First-principles data

r2SCAN-L gives Ag$_2$S$_4$SiZn (Pc) (uniaxial [001] strain of +1%) a theoretical energy band gap of 1.99 eV. When unstrained Ag2S4SiZn (Pc) is measured, the optical gap is 3.28 eV.

DFT-PBEsol predicts that Fe$_4$GaSc (F$\bar{4}$3m) (spin arrangement: tetrahedral) has a theoretical energy band gap of 0.00 eV.

DFT-HSE06 predicts that AuCsSe$_2$ (P4/mbm) (at p = 1.5 GPa) has a theoretical energy band gap of 1.74 eV.

DFT-PBEsol gives Na2AuGaF6 (C2/m) (-1% biaxial strain in the (100) plane) a theoretical energy band gap of 2.64 eV.

DFT-HSE06 predicts that CdPb$_2$SnTe$_4$ (R3m) (R3m chemical order, 20% hetero-pairs) has a theoretical energy band gap of 0.57 eV.

DFT-PBEsol gives stannite Ag$_2$Se$_4$SiZn (biaxially strained by -1.5% in the (001) plane, cell otherwise fixed) a theoretical energy band gap of 0.42 eV.

DFT-PBEsol predicts that hexagonal NNi$_3$ (uniaxial [11$\bar{2}$0] strain of -2%) has a theoretical energy band gap of 0.00 eV.

DFT-PBEsol gives LiNbFeSn (F-43m) (+1% biaxial strain in the (001) plane) a theoretical energy band gap of 0.61 eV.

PBEsol+D3 gives GaInO$_3$ II a theoretical energy band gap of 1.47 eV. In the lab, GaInO3 (β-Ga2O3 type, C2/m) shows a band gap of 3.3 eV (approximate).

DFT-HSE06 predicts that Ag$_3$Sc$_3$Se$_4$Te$_2$ (C2/m) (shear strain of +3.38% between the [001] and [010] directions) has a theoretical energy band gap of 1.23 eV.

GLLB-SC gives Xe (P6$_3$/mmc) a theoretical energy band gap of 10.80 eV. When Xe (fcc, Fm-3m) is measured, the band gap is 9.3 eV.

DFT-r2SCAN gives AlFe$_2$GaNi$_{12}$ (I4/mmm) a theoretical energy band gap of 0.00 eV.

HISS predicts that CaIrO$_3$ (P6$_3$22) ((0001) in-plane biaxial strain of +1.5%) has a theoretical energy band gap of 0.00 eV. As measured, unstrained CaIrO3 (post-perovskite, Cmcm) has a band gap of 0.34 eV (resistivity).

DFT-HSE06 gives Bi$_2$FeO$_6$Sr (R3) (uniaxial [0001] strain of +1%) a theoretical energy band gap of 0.39 eV.

DFT-HSE06 predicts that Co$_4$Cu (R$\bar{3}$m) has a theoretical energy band gap of 0.00 eV.

PBEsol+D3(BJ) gives C2N2Te2Se (Pnma) (at 1 GPa) a theoretical energy band gap of 0.98 eV.

evGW@r2SCAN predicts that BiS$_3$Sb (C2/m) (lattice fixed to that of BiSbSe$_3$) has a theoretical energy band gap of 1.70 eV.

DFT-r2SCAN gives HfTaV2C4 (C2/m) (+4.5% uniaxial strain along [100]) a theoretical energy band gap of 0.00 eV.

HSEsol gives O$_8$PbSrV$_2$ (P$\bar{3}$) a theoretical energy band gap of 3.81 eV.

DFT (LDA) gives Al2GaSe3 (C2/m) a theoretical energy band gap of 1.50 eV.

HSE06+D3(BJ) predicts that ClITeZr (R3m) has a theoretical energy band gap of 1.03 eV.

DFT-HSE06 predicts that BaO$_3$Ti (Amm2) (shear strain of +3% between the [010] and [100] directions) has a theoretical energy band gap of 3.86 eV. In the lab, BaO3Ti (P4mm) shows a band gap of 3.3 eV (n-type).

HSE06+D3 gives Hf2TiSe6 (C2/m) (+0.5% uniaxial strain along [010]) a theoretical energy band gap of 0.67 eV.

evGW0@r2SCAN gives Ga$_2$SeTe (Ima2) (biaxially strained by +3% in the (001) plane, cell otherwise fixed) a theoretical energy band gap of 0.88 eV. In experiments on GaTe0.5Se0.5 (alloy, monoclinic, C2/m), the band gap is 1.8 eV (nanostructure, photoluminescence).

TASK gives I$_4$Rb$_2$S (I4/mmm) (lattice fixed to that of Rb$_2$SBr$_4$) a theoretical energy band gap of 1.86 eV.

MS-B86bl gives CdSSeSn (P2/m) (lattice fixed to that of SnGeSSe) a theoretical energy band gap of 0.00 eV.

rSCAN gives Ge$_2$MoSi$_6$W$_3$ (Pm) (+3% [010] uniaxial strain, lateral dimensions fixed) a theoretical energy band gap of 0.00 eV.

DFT-r2SCAN predicts that SSe$_9$Ti$_5$ (P3m1) (lattice fixed to that of Hf$_5$SSe$_9$) has a theoretical energy band gap of 0.20 eV.

r2SCAN+rVV10 gives Ca$_2$O$_4$Sn (Pnma) a theoretical energy band gap of 2.93 eV. As measured, Ca2O4Sn (Pbam) has a band gap of 5.05 eV.

evGW0@r2SCAN gives Hf$_2$O$_8$TiZr (C2/m) a theoretical energy band gap of 4.81 eV.

DFT-HSE06 gives CaPbSnSrTe$_4$ (P2/m) (uniaxial [010] strain of +3%) a theoretical energy band gap of 1.67 eV.

DD-RSH-CAM predicts that cubic CoLiC4O4 (P-43m, #215) (at p = 8 GPa) has a theoretical energy band gap of 7.48 eV.